According to AM05, Na₂SiO₃ (space group Cmc2₁) has a V/N of 13.1 Å3/atom. Measurements on Na2SiO3 (Cmc21) find a volume of 12.58 Å³/atom (diffraction).
According to PET-OMAD-S (machine-learned potential), Si₂C (space group Fd-3m) has a V/N of 11.0 Å3/atom.
At the PET-OMat-S+D3(BJ) (machine-learned potential) level, InAl₂P₃ (space group P3m1) shows a V/N of 21.9 Å3/atom.
At the PET-OMAD-S (machine-learned potential) level, Zr₂GaBi (space group Amm2) shows a V/N of 21.5 Å3/atom.